First-principles data

Crystal, Symmetry, System, Functional, Remark, Theoretical E_g [eV], measured
wurtzite BP, -, "ε = +3% along [11-20], all other strain components zero", hybrid DFT (HSE06), -, 1.4, "unstrained BP (zinc blende, F-43m): band gap 2.0 eV"
ordered GeSe0.5Te0.5, "Cm, monoclinic", -2% isotropic strain within the (010) plane, DFT-PBEsol, doubtful: the gap is so narrow that the bands may be crossed or inverted, 0.1, -
Cd2PdIn, "F-43m, cubic", -, r2SCAN+SOC, -, 0.0, -
Fe5NiTe6, "P-3m1, trigonal", -, DFT-PBE, -, 0.0, -
Pb2ZrTiO6, "P4/mmm, tetragonal", -, hybrid DFT (HSE06), -, 2.8, -
MoAl, Cmme, -, DFT (r2SCAN), -, 0.0, -
orthorhombic tridymite (SiO2), "C222_1, orthorhombic", -, HSE06@PBE, -, 7.3, SiO2 (phase not stated): band gap 9.0 eV (300 K)
Mo3Cr3Si2, "R32, rhombohedral", +1.5% [0001] uniaxial strain, revPBE, -, 0.0, -
HfGe3O8, C2/m, -, RPBE, -, 2.1, -
Rb4P3Br3, "Cm, monoclinic", -, r2SCAN+rVV10, -, 2.2, -
SnPbSi, "P3m1, trigonal", in the unit cell of SnGeSi, DFT-PBEsol, -, 0.0, -
ordered RuGe0.5Si0.5, "P2_1, monoclinic", -, HSE06@PBE, "doubtful: the step to a band edge, which was taken from another method's bands, may not hold here", 0.2, "RuGe0.5Si0.5 (alloy, P213): band gap 0.2 eV (electrical transport)"
Ag9InGaBi, "P3m1, trigonal", -, DFT-PBE, -, 0.0, -
CsBiZr2O6, "P4/mmm, tetragonal", -, HSE06@PBE, -, 3.5, -
Mg2Ni, "I4/mcm, tetragonal", 20 GPa, DFT-PBEsol, -, 0.0, -
Ni2CuSn, F-43m, -, AM05, -, 0.0, -